DFT results

Q: What does PBEsol give for HfV3O8 (Cmmm)?
A: The electronic density of states near the Fermi level (within about 0.4 eV) is 0.411 states/eV per atom, the spin polarization around the Fermi energy is 93.95 % and the maximum local spin moment is 1.040 μB.

Q: What does r2SCAN give for V₂CN (P3̄m1, #164) (ferromagnetic)?
A: The electronic density of states near the Fermi level (within about 0.4 eV) is 0.382 states/eV per atom, the spin polarization around the Fermi energy is 2.30 % and the maximum local spin moment is 1.025 μB.

Q: What does rVV10 give for W₂MoReS₈ (P3m1, #156) (+1.5% shear, axes [11̄00] and [0001])?
A: The electronic density of states near the Fermi level (within about 0.4 eV) is 0.314 states/eV per atom, the E(ε) − E(0) is 0.200 meV per atom and the shear stress is 0.226 GPa.

Q: What does r2SCAN give for TiNb₃O₈ (Immm, #71) (at a pressure of 8 GPa)?
A: The electronic density of states near the Fermi level (within about 0.4 eV) is 0.332 states/eV per atom.

Task: estimate the PBE result for TiNb₃Co₈ (P4̄m2, #115) ((001) plane strained biaxially by -1.5%, remaining dimensions unchanged).
Answer: electronic density of states near the Fermi level (within about 0.4 eV) 1.486 states/eV per atom, spin polarization around the Fermi energy -8.59 %, maximum local spin moment 0.355 μB, E(ε) − E(0) 9.437 meV per atom and average in-plane stress (tensile positive) -8.224 GPa

Q: What does LDA give for InB5N3P3 (P-6m2) (remark: doubtful)?
A: The electronic density of states near the Fermi level (within about 0.4 eV) is 0.067 states/eV per atom.

Task: estimate the PBE result for SrHfRu6Si4 (P6/mmm).
Answer: electronic density of states near the Fermi level (within about 0.4 eV) 0.833 states/eV per atom

Q: What does r2SCAN+D3(BJ) give for Sn6SiC5 (Cm) (at 2 GPa)?
A: The electronic density of states near the Fermi level (within about 0.4 eV) is 0.258 states/eV per atom.

Task: estimate the LDA result for Yb₃YNi₄Sb₄ (P4̄3m, #215) (at a pressure of 12 GPa) (remark: 4f moments left out).
Answer: electronic density of states near the Fermi level (within about 0.4 eV) 0.859 states/eV per atom, maximum local spin moment 0.000 μB and spin polarization around the Fermi energy -28.52 %

Q: What does PBE give for Sb₃S₄ (P6₃/m, #176)?
A: The electronic density of states near the Fermi level (within about 0.4 eV) is 0.371 states/eV per atom.

Q: What does WC give for TiTaAlC (P3̄m1, #164) (ordered P3̄m1 structure with 0% unlike-atom pairs)?
A: The electronic density of states near the Fermi level (within about 0.4 eV) is 0.329 states/eV per atom.

Q: What does PBE+D3(BJ) give for Ta₃NbS₇Se (P3m1, #156) ((0001) plane strained biaxially by +3%, remaining dimensions unchanged) (remark: doubtful)?
A: The electronic density of states near the Fermi level (within about 0.4 eV) is 0.679 states/eV per atom.

Q: What does r2SCAN+D3(BJ) give for Re4Se3Te5 (Pm)?
A: The electronic density of states near the Fermi level (within about 0.4 eV) is 0.494 states/eV per atom.

Task: estimate the r2SCAN result for Ti₂WMoAl₁₂ (P4/mmm, #123).
Answer: electronic density of states near the Fermi level (within about 0.4 eV) 0.278 states/eV per atom

Q: What does r2SCAN+rVV10 give for In₃B₃N₅P (P3m1, #156)?
A: The electronic density of states near the Fermi level (within about 0.4 eV) is 0.161 states/eV per atom.

Q: What does LDA give for KCoF₃ (P4/mmm, #123)?
A: The electronic density of states near the Fermi level (within about 0.4 eV) is 0.717 states/eV per atom and the maximum local spin moment is 2.572 μB.
In experiments on it, the ordered moment is 3.33 μB (powder, for Co, neutron diffraction).

Task: estimate the PBE result for Mg₇V (I4/mmm, #139) (ε_biax = -1.2% in the (110) plane).
Answer: electronic density of states near the Fermi level (within about 0.4 eV) 0.521 states/eV per atom, maximum local spin moment 2.498 μB, E(ε) − E(0) 0.829 meV per atom and average in-plane stress (tensile positive) -0.507 GPa

Task: estimate the PBEsol result for Ca2Cu (Pnma).
Answer: electronic density of states near the Fermi level (within about 0.4 eV) 0.768 states/eV per atom

Q: What does GFN1-xTB (tight binding) give for Mo₃ReS₅Se₃ (Pm, #6) (ε_biax = +0.75% in the (001) plane) (remark: doubtful: it relaxed to a cell whose proportions differ from the given one's by over 8%)?
A: The electronic density of states near the Fermi level (within about 0.4 eV) is 0.287 states/eV per atom, the E(ε) − E(0) is 0.879 meV per atom and the average in-plane stress (tensile positive) is 1.028 GPa.

Task: estimate the r2SCAN result for ordered Nb₀.₇₅Ta₀.₂₅O₂ (Cmmm, #65) (at the lattice parameters of Nb₃VO₈).
Answer: electronic density of states near the Fermi level (within about 0.4 eV) 0.326 states/eV per atom

Q: What does SCAN give for SnPbGeSi (Pmm2, #25) ((001) plane strained biaxially by +3%, remaining dimensions unchanged)?
A: The electronic density of states near the Fermi level (within about 0.4 eV) is 0.104 states/eV per atom.

Q: What does PBEsol give for spinel CuRh₂Se₄?
A: The electronic density of states near the Fermi level (within about 0.4 eV) is 0.440 states/eV per atom.

Task: estimate the LDA result for LiCo₂S₂O₂ (Cm, #8) (ε_biax = +2.4% in the (001) plane) (remark: doubtful).
Answer: electronic density of states near the Fermi level (within about 0.4 eV) 0.554 states/eV per atom

Task: estimate the WC result for CoPd₃Cu₂Sn₆ (P3̄m1, #164).
Answer: electronic density of states near the Fermi level (within about 0.4 eV) 0.498 states/eV per atom

Task: estimate the r2SCAN result for HfZrTi2Ge4Si4 (C222).
Answer: electronic density of states near the Fermi level (within about 0.4 eV) 0.331 states/eV per atom

Task: estimate the PBEsol result for Ca₃NbO₄ (Pm3̄m, #221) (remark: doubtful).
Answer: electronic density of states near the Fermi level (within about 0.4 eV) 0.381 states/eV per atom

Q: What does revPBE give for ordered CuS₀.₅Se₀.₅ (P3m1, #156) (ε_biax = -1% in the (100) plane)?
A: The electronic density of states near the Fermi level (within about 0.4 eV) is 0.349 states/eV per atom.

Q: What does r2SCAN+rVV10 give for LaAl₂B (P6₂22, #180)?
A: The electronic density of states near the Fermi level (within about 0.4 eV) is 0.441 states/eV per atom.

Q: What does LDA give for Mn2AsCl (P4mm)?
A: The electronic density of states near the Fermi level (within about 0.4 eV) is 0.274 states/eV per atom and the maximum local spin moment is 3.920 μB.

Task: estimate the r2SCAN result for Sr₂NbRuO₆ (P4/mbm, #127).
Answer: electronic density of states near the Fermi level (within about 0.4 eV) 0.207 states/eV per atom, spin polarization around the Fermi energy -73.35 % and maximum local spin moment 0.920 μB

Q: What does vdW-DF-cx give for RuIr₂NbO₈ (Cmm2, #35) (+0.8% uniaxial deformation along [001])?
A: The electronic density of states near the Fermi level (within about 0.4 eV) is 0.440 states/eV per atom and the maximum local spin moment is 0.000 μB.

Task: estimate the PBE result for NiGa₂Te₄ (P4̄2m, #111).
Answer: electronic density of states near the Fermi level (within about 0.4 eV) 0.705 states/eV per atom